Simulation summary

When InGa5P6 in P3m1 is calculated with B3LYP, the calculated band gap is 2.17 eV.
We ran GGA-PBEsol on TaCoRh in C2/m and found that its calculated band gap is 0.00 eV.
When NaLa2CsTe4 in P2/m (on the lattice of NaLa2TlTe4) is calculated with HSE, the calculated band gap is 2.03 eV.
In experiments on TaNO (C2/m), the optical gap is 2.15 eV (roughly, at an unstated temperature). When TaNO in C2/m, monoclinic is calculated with DFT-LDA, the calculated band gap is 2.13 eV.
We ran PBEsol+SOC on AlGa2P2As in P-3m1, trigonal and found that its calculated band gap is 0.00 eV.
We ran MS2 on In3AlPAsSb2 in Cm, monoclinic and found that its calculated band gap is 0.27 eV.
We ran HSE on CsKWO2F4 in Cm and found that its calculated band gap is 4.58 eV.
We ran r²SCAN on NbTa3As4O4 in P1, triclinic and found that its calculated band gap is 0.00 eV.
When Cu2PbSrSb2 in P-3m1, trigonal is calculated with BEEF-vdW, the calculated band gap is 0.00 eV.
When Ga2In2N3As in Pmm2, orthorhombic is calculated with optB86b-vdW, the calculated band gap is 0.00 eV.
Experimentally, unstrained PbO2 (β, P42/mnm) has an optical gap of 1.7 eV. We ran r²SCAN on α-PbO2 in Pbcn (-1% uniaxial strain along [100]) and found that its calculated band gap is 0.00 eV.
When Sn3Pb2Si3 in P3m1 (-0.5% biaxial strain in the (10-10) plane) is calculated with GGA-PBEsol, the calculated band gap is 0.00 eV.
We ran GGA-PBEsol on Mg4Hg2SeTe5 in P3m1, trigonal (+1.6% uniaxial strain along [11-20]) and found that its calculated band gap is 0.00 eV.
When W2O3 in R-3c, rhombohedral is calculated with HSEsol+SOC, the calculated band gap is 0.00 eV.
We ran HSE on PbTl2ICl3 in Cm, monoclinic and found that its calculated band gap is 3.55 eV.
When Hf2TiCN2 in I4/mmm is calculated with HSE, the calculated band gap is 0.00 eV.
When TiGeO4 in Pmn21 is calculated with GGA-PBEsol, the calculated band gap is 1.65 eV.
When GaMoNbTi in P4mm, tetragonal is calculated with r²SCAN, the calculated band gap is 0.00 eV.
When NbMn4Cd in F-43m (on the lattice of NbMn4In) is calculated with HSE, the calculated band gap is 0.00 eV.
When BiLaRb2Te4 in P2/m, monoclinic (on the lattice of Cs2LaBiTe4) is calculated with HISS, the calculated band gap is 2.23 eV.
We ran HISS+SOC on Bi2Sr3O8 in R-3m, rhombohedral (on the lattice of Sr3V2O8) and found that its calculated band gap is 4.02 eV.
When InSbTe3 in R3m, rhombohedral is calculated with HSE06+D3(BJ), the calculated band gap is 0.31 eV.
We ran HSE03 on FeV3O6 in R3, rhombohedral (remark: doubtful) and found that its calculated band gap is 1.32 eV.
We ran HSE on InPS3Se in P1, triclinic and found that its calculated band gap is 3.17 eV.
When InTiAg2O4 in C2/m, monoclinic is calculated with HISS (remark: not the ground state; doubtful), the calculated band gap is 1.78 eV.
We ran WC on PbCd5SSe5 in R3, rhombohedral (on the lattice of Cd5HgSSe5) (remark: doubtful: a control may not isolate what it is meant to, or may not be quite as described) and found that its calculated band gap is 0.49 eV.
We ran DFT-LDA on Hf3Se3S2Te in P1, triclinic and found that its calculated band gap is 0.31 eV.
We ran DFT-LDA on CdGePBi in I212121, orthorhombic and found that its calculated band gap is 0.00 eV.
Experiment gives Al2Mo (phase not stated) a band gap of 0 eV (metallic, no gap). When Al2Mo in Cmmm, orthorhombic is calculated with r²SCAN, the calculated band gap is 0.00 eV.
In experiments on unstrained ZnTe (F-43m), the band gap is 2.26 eV (bulk). We ran HSE on ZnTe in F-43m (-1.2% uniaxial strain along [110]) and found that its calculated band gap is 2.20 eV.
We ran mTASK on Ca3STe2 in P-3m1 and found that its calculated band gap is 2.99 eV.
When MgNaBN2 in I-4m2, tetragonal (-2.25% uniaxial strain along [001]) is calculated with HSE, the calculated band gap is 2.97 eV.